Calculated properties

At the PBEsol level, In2Ga3BSb6 [Pmm2] (remark: metallic, and in good metals electrons carry most of the heat; the lattice part leaves out scattering by electrons, so may be too high) shows a lowest optical phonon frequency at Γ (imaginary shown as negative) of 29.11 cm^-1, a mean phonon thermal conductivity κ_ph at a temperature of 300 K of 6.203 W/(m·K) and an average κ_L at 300 K (isotopically pure) of 6.279 W/(m·K).

According to SevenNet-0 (machine-learned potential), Mg2Zn3S4Te [R3m] ((0001) in-plane biaxial strain of +1.5%, no out-of-plane cell relaxation) (remark: without LO-TO splitting) has a highest-frequency Γ mode without LO–TO splitting of 362 cm^-1.

At the PET-MAD-S 1.6 (machine-learned potential) level, LuPdCuSn [F-43m] (remark: without LO-TO splitting) shows a highest-frequency Γ mode without LO–TO splitting of 139 cm^-1.

At the mBEEF level, La2O2ClI [P4mm] (remark: doubtful: it relaxed to a cell whose proportions differ from the given one's by over 8%) shows a heat of formation of -3.32 eV per atom.

According to r²SCAN, PtAs [P-3m1] has an e-ph resistivity at 300 K (I ∥ ab) of 8.043 μΩ·cm, a ρ_ph(300 K) along c of 13.93 μΩ·cm, an e-ph coupling constant of 0.419 and an electron mean free path at 300 K of 12.09 nm.

At the PBEsol+D3(BJ) level, GaAl2BN4 [I-42m] shows a heat of formation of -1.11 eV per atom.

According to PBEsol, Mg3Hf5Zr [Cm] has an incompressibility of 80 GPa.

According to r²SCAN, rubidium bisulfide [P2_1/m] has a lattice constant a of 4.595 Å, a cell length b of 5.133 Å, a c-axis lattice parameter of 6.901 Å, a density of 2.469 g/cc, a mean nearest-neighbor separation of 1.918 Å and a ∠(a, c) of the conventional cell of 101.6 degrees.

At the r²SCAN level, perovskite potassium metatantalate (ε_[111] = +2%, uniaxial) shows a computed direct band gap of 3.171 eV. As measured, unstrained KTaO3 (Pm-3m) has a smallest direct gap of 4.15 eV (295 K, spectroscopic ellipsometry).

According to BLYP, Ni6BSi2 [P-62m] has a computed energy gap of 0.00 eV.

At the PBEsol level, RbTlPdF3Br [Pm] (biaxial ε_∥ = -2%, (001) plane) shows a lowest optical phonon frequency at Γ (imaginary shown as negative) of 36.60 cm^-1.

According to rVV10, Hf2ZrSeTe5 [P3m1] (at 2 GPa) has a V/N of 28.7 Å3/atom.

At the PET-MAD-S 1.6+D3(BJ) (machine-learned potential) level, KLiTe [P-6m2] shows a V/N of 30.8 Å3/atom. In experiments on KLiTe (P4/nmm), the volume is 30.12 Å³/atom (diffraction).

At the r²SCAN level, Cr2MoRh6Pt3 [C2/m] shows a density of states within about 0.4 eV of the Fermi energy of 0.964 states/eV per atom, a spin polarization near the Fermi level of 34.56 %, a largest normal-mode wavenumber at the simulation cell's Brillouin-zone center of 241.9 cm^-1 and a largest atomic spin magnetic moment of 3.019 μB.

At the r²SCAN level, CsKLi2Te2 [P4mm] shows a lattice constant a of 4.939 Å, a c-axis lattice parameter of 8.283 Å, a density of 3.626 g/cc, a mean nearest-neighbor separation of 3.133 Å and an average distance from Li to its 4 nearest neighbors of 2.887 Å.

According to LDA, Sn2AsTe [R-3m] has a V/N of 26.3 Å3/atom.

According to PBEsol, Fe2CoGe [P4/mmm] has an elastic stiffness coefficient c13 of 160.8 GPa, an elastic stiffness coefficient c33 of 312.8 GPa and an elastic stiffness coefficient c44 of 80.13 GPa.

At the WC level, Zr4AuCu [I422] (remark: doubtful: it includes the strain energy of another functional's geometry) shows a heat of formation of -0.27 eV per atom.

At the HSE06 level, TiRh2Zn [Pmmm] shows a density of states within about 0.2 eV of the Fermi energy of 0.160 states/eV per atom, a Fermi velocity averaged over the Fermi surface of 4.000 10⁵ m/s, a shear modulus (VRH average) of 94.82 GPa, an E_VRH of 246.1 GPa, a Voigt-Reuss-Hill Poisson ratio ν_VRH of 0.298 and a polycrystalline P-wave velocity of 5.878 km/s.

According to PBEsol+D3, Hg2Be4S3Se3 [P3m1] has an orientationally averaged effective hole mass (harmonic average) of 0.594 m0.

According to PBEsol+D3(BJ), CsKS [R-3m] has a heat of formation of -1.20 eV per atom.

According to PBEsol, Y3Fe2Zn [P4/mmm] (remark: doubtful: it relaxed to a cell whose proportions differ from the given one's by over 8%) has a transverse sound velocity v_t of the polycrystalline aggregate of 2.138 km/s and a Debye temperature from elastic constants of 263.8 K.

At the PBEsol level, Sr2LuWO6 [C2/m] (remark: without LO-TO splitting) shows a highest-frequency Γ mode without LO–TO splitting of 799 cm^-1.

According to r²SCAN-L, MgAl2Si2 [P-3m1] has a V/N of 18.8 Å3/atom.

At the r²SCAN level, TaNbMo2 [F-43m] shows a ρ(300 K) of 6.1 μΩ·cm.

At the HISS level, Co4Al3Ge [P4/mmm] (biaxial ε_∥ = -3%, (001) plane) (remark: doubtful: the cells may be in different spin or electronic states, so their differences needn't come from the stated change) shows a lowest optical phonon frequency at Γ (imaginary shown as negative) of -415.1 cm^-1.

According to PBEsol, Au2CuSi [P4/mmm] has an incompressibility of 150 GPa.

According to PBEsol, Pb6S3Se2Te [P3m1] has a lowest optical phonon frequency at Γ (imaginary shown as negative) of 18.82 cm^-1.

At the vdW-DF2 level, lithium hexafluorotitanate [Fm-3m] shows a median photon energy hν for optical transitions of 7.921 eV.

According to HSEsol, HfZr2WN4 [Pmm2] has a computed energy gap of 0.00 eV.

According to LDA, Nb3SeTe8 [C2/m] (remark: doubtful: it includes the strain energy of another functional's geometry) has a heat of formation of -0.24 eV per atom.

At the r²SCAN level, NaTl2NbSe4 [I-42m] (remark: doubtful) shows an orientationally averaged effective hole mass (harmonic average) of 0.888 m0.